Compound  Space group  Case  Method  Remark  Result  observed
hexagonal CaFCl  P6₃/mmc  [1-100] axis strained uniaxially by -0.75%  DFT (PBE)  -  mean transverse strain 0.319 %  -
trigonal Pb₂SbI  P3m1  -  PET-MAD-S 1.6 (machine-learned potential)  -  energy of formation -0.36 eV/atom  -
rhombohedral In₂NP  R3m  -  DFT-LDA  -  energy of formation -0.03 eV/atom  -
monoclinic HfZr₂SiO₈  C2/m  -  r2SCAN meta-GGA  -  mean distance from the Zr site to its 6 nearest neighbours 2.091 Å  -
tetragonal gallium aluminum phosphide GaAlP₂  P-4m2  -  PET-MAD-S 1.6 (machine-learned potential)  -  volume 20.4 Å³/atom  -
trigonal PbCdSeTe  P3m1  -  HSE06@PBE  -  calculated band gap 0.82 eV  -
MgCdZn2S4  P3m1  -  rVV10  -  calculated smallest direct gap 1.718 eV  -
B2 RhMg  -  -  r2SCAN meta-GGA  doubtful  mean Fermi velocity 7.442 10⁵ m/s  -
trigonal KPtS₆I  P312  -  DFT (PBEsol)  doubtful: the gap is so narrow that the bands may be crossed or inverted  calculated band gap 0.08 eV  -
hexagonal tungsten molybdenum nitride WMoN₂  P-6m2  ordered, space group P-6m2, 12% unlike pairs  vdW-DF-cx  -  calculated band gap 0.00 eV  -
Hf3ZrN4  C2/m  C2/m order with 46% unlike pairs  PET-OMAD-S (machine-learned potential)  -  volume 11.5 Å³/atom  -
rhombohedral CdMg₄S₄Te  R3m  -  MACE-MPA-0 (machine-learned potential)  -  elastic constant C44 12.21 GPa  -
hexagonal intermetallic MoPt  P-6m2  -2% (0001) biaxial strain  DFT (PBEsol)  -  calculated band gap 0.00 eV  -
rhombohedral LiAsF₆  R-3  +2% (10-10) biaxial strain  DFT (PBE)  -  lattice constant c 13.54 Å; density 3.072 g/cm³; mean distance to the nearest neighbour 1.810 Å; shortest distance from F to its first shell of neighbours 1.773 Å; longest distance from F to its first shell of neighbours 1.775 Å; strain normal to the (10-10) plane -0.723 %  unstrained LiAsF6 (R-3): a = 5.016, c = 13.028 Å (powder XRD)
PtCuAl3  P3m1  -1% biaxial strain in the (0001) plane  r2SCAN meta-GGA  -  volume 15.2 Å³/atom  -
cubic Mg₃CTe  Pm-3m  +1.6% (001) biaxial strain  DFT (PBEsol)  doubtful  static permittivity 30.5  -
molybdenum sulfide MoS₂  -  two-dimensional crystal, uniaxial Δa/a_0 = -0.5%, with a the shortest lattice vector  DFT-LDA  -  energy relative to the unstrained cell 0.307 meV/atom; uniaxial stress, positive in tension -0.708 N/m  -
monoclinic In₄Te₂SeS  Cm  -1.5% (100) biaxial strain  PET-OMat-S (machine-learned potential)  -  volume 30.7 Å³/atom  -
tetragonal zirconium vanadium selenide ZrVSe₄  P4/mmm  -  PET-OMat-S (machine-learned potential)  without LO-TO splitting  top optical phonon 185 cm-1  -
HfNbO4  P-4m2  -  AM05  -  density of states within about 0.2 eV of the Fermi level 0.647 states/eV per atom  -
monoclinic indium gallium oxide InGaO₃  C2/m  -  HSE06@PBE  -  calculated band gap 3.10 eV  band gap = 3.3 eV (β-Ga2O3 type, approximate)
tetragonal lanthanum niobium oxide LaNbO₄  P-4m2  under 12 GPa pressure  DFT (PBEsol)  -  hole mass (harmonic mean over directions) 1.808 m_e  -
trigonal titanium sulfide TiS₂  P-3m1  +1% (0001) biaxial strain  DFT (PBEsol)  -  mean Fermi velocity 3.268 10⁵ m/s  -
GeSb₂STe₃  -  two-dimensional crystal  HSE06 hybrid DFT  doubtful  electron affinity 3.99 eV  -